{"compound": "PbTiSnO₆ (010) surface", "space_group": "Pca2₁, #29", "method": "r2SCAN+rVV10", "remark": "about 0.8 eV less on a face of like energy", "semilocal electron affinity [eV]": 6.38, "semilocal ionisation energy [eV]": 8.10}
{"compound": "BeGeSb₂ (114) surface", "space_group": "I-42d, #122", "method": "r2SCAN+rVV10", "semilocal electron affinity [eV]": 4.36, "semilocal ionisation energy [eV]": 4.53}
{"compound": "CaTi₂O₅ (010) surface", "space_group": "Pmmn, #59", "method": "r2SCAN", "remark": "about 1.5 eV less on a face of like energy", "semilocal electron affinity [eV]": 3.75, "semilocal ionisation energy [eV]": 7.28}
{"compound": "cesium hydroselenide (010) surface", "space_group": "Cmc2₁, #36", "method": "r2SCAN", "semilocal electron affinity [eV]": 1.01, "semilocal ionisation energy [eV]": 4.32}
{"compound": "beta-tellurium(IV) oxide (001) surface", "method": "r2SCAN+rVV10", "semilocal electron affinity [eV]": 3.33, "semilocal ionisation energy [eV]": 5.93}
{"compound": "Ag₂GeSeS₂ (100) surface", "space_group": "Cmc2₁, #36", "method": "r2SCAN+rVV10", "semilocal electron affinity [eV]": 4.84, "semilocal ionisation energy [eV]": 5.63}
{"compound": "2H beta-gallium monoselenide (0001) surface", "method": "r2SCAN+rVV10", "semilocal electron affinity [eV]": 3.85, "semilocal ionisation energy [eV]": 5.13, "experiment": "GaSe (P-6m2): ionisation energy = 5.4 eV (ultraviolet photoemission in ultrahigh vacuum); GaSe (phase not stated): electron affinity = 3.35 eV"}
{"compound": "MgCd₂ZnGe₄N₈ (110) surface", "space_group": "P-4, #81", "method": "r2SCAN+rVV10", "remark": "from the mean of two faces 0.4 eV apart", "semilocal electron affinity [eV]": 4.07, "semilocal ionisation energy [eV]": 6.07}
{"compound": "RbNa2LiSc4O8", "space_group": "R-3m", "system": "(0001) surface", "method": "r2SCAN", "semilocal electron affinity [eV]": -3.01, "semilocal ionisation energy [eV]": 1.03}
{"compound": "Y₃O₃(OH)Se (0001) surface", "space_group": "R-3m, #166", "method": "r2SCAN+rVV10", "semilocal electron affinity [eV]": -0.10, "semilocal ionisation energy [eV]": 2.33}
{"compound": "AgHg₂BS₄ (100) surface", "space_group": "Pmn2₁, #31", "method": "r2SCAN+rVV10", "remark": "edges about 0.4 eV higher on a face of like energy", "semilocal electron affinity [eV]": 4.94, "semilocal ionisation energy [eV]": 5.96}
{"compound": "alpha-PbO2-type germanium(IV) oxide (021) surface", "space_group": "Pbcn, #60", "method": "r2SCAN+rVV10", "remark": "about 0.6 eV less on a face of like energy", "semilocal electron affinity [eV]": 5.91, "semilocal ionisation energy [eV]": 8.80}
{"compound": "Tl₂HgCdInTa₃O₁₄ (100) surface", "space_group": "C2/m, #12", "method": "r2SCAN+rVV10", "remark": "about 0.5 eV more on a face of like energy; the crystal distorts in a learned potential", "semilocal electron affinity [eV]": 6.54, "semilocal ionisation energy [eV]": 7.48}
{"compound": "ZnSbO₃F (010) surface", "space_group": "Immm, #71", "method": "r2SCAN+rVV10", "semilocal electron affinity [eV]": 6.49, "semilocal ionisation energy [eV]": 8.33}
{"compound": "AlSi₇C₇N (010) surface", "space_group": "Pmn2₁, #31", "method": "r2SCAN+rVV10", "remark": "from the mean of two faces 0.3 eV apart; about 0.3 eV less on a face of like energy", "semilocal electron affinity [eV]": 3.00, "semilocal ionisation energy [eV]": 5.72}
{"compound": "Ga₂AlS₄ (0001) surface", "space_group": "P-3m1, #164", "method": "r2SCAN+rVV10", "semilocal electron affinity [eV]": 5.65}
{"compound": "Ag₂Hg₄Ni₃F₃₀ (0001) surface", "space_group": "P-3, #147", "method": "r2SCAN+rVV10", "semilocal electron affinity [eV]": 9.27, "semilocal ionisation energy [eV]": 10.84}
{"compound": "Ag₂In₂TeS₃ (001) surface", "space_group": "C2, #5", "method": "r2SCAN+rVV10", "remark": "from the mean of two faces 0.5 eV apart", "semilocal electron affinity [eV]": 4.89, "semilocal ionisation energy [eV]": 5.71}
{"compound": "ScGaO₃ (010) surface", "space_group": "Pna2₁, #33", "method": "r2SCAN", "remark": "a learned potential puts a cut that couldn't be used 0.30 J/m² lower", "semilocal electron affinity [eV]": 3.69, "semilocal ionisation energy [eV]": 7.97}
{"compound": "LaBiOSe₂ (001) surface", "space_group": "P4/nmm, #129", "method": "r2SCAN+rVV10", "semilocal electron affinity [eV]": 4.81, "semilocal ionisation energy [eV]": 5.69}
{"compound": "Cs₆As₂Se₇ (101) surface", "space_group": "P2₁/m, #11", "method": "r2SCAN+rVV10", "remark": "about 0.5 eV less on a face of like energy", "semilocal electron affinity [eV]": 2.76, "semilocal ionisation energy [eV]": 4.21}
{"compound": "Ba₃PO₂N₂H (011) surface", "space_group": "Pnma, #62", "method": "r2SCAN", "remark": "about 0.4 eV less on a face of like energy", "semilocal electron affinity [eV]": -0.23, "semilocal ionisation energy [eV]": 2.52}
{"compound": "Zn₂SnGeN₄ (010) surface", "space_group": "Pmn2₁, #31", "method": "r2SCAN+rVV10", "semilocal electron affinity [eV]": 4.58, "semilocal ionisation energy [eV]": 5.61}
{"compound": "Cd₂TeSe (112) surface", "space_group": "P-4m2, #115", "method": "r2SCAN+rVV10", "semilocal electron affinity [eV]": 4.65, "semilocal ionisation energy [eV]": 5.63}